PtPdSi2 in P21/m, (010) surface, 5.4 Å film | DFT-PBE | E_surf 1.4 J/m²
tetragonal ZrSiO₄ in I4̄m2, no. 119 | DFT-PBEsol | volume 23 Å³ per atom [lab value: ZrSiO4 (I41/amd): volume = 10.94 Å³/atom (diffraction)]
monoclinic PtSnZr₂S₈ in C2/m, no. 12 | PET-MAD-S 1.6 (machine-learned potential) | arithmetic mean of the Voigt and Reuss shear moduli 25.68 GPa | Young's modulus E in the Hill approximation 64.54 GPa | max. Γ phonon freq. (computed cell) 348.9 cm^-1
monoclinic Zn₅MgO₆ in C2, no. 5 | DFT-PBEsol | volume 12 Å³ per atom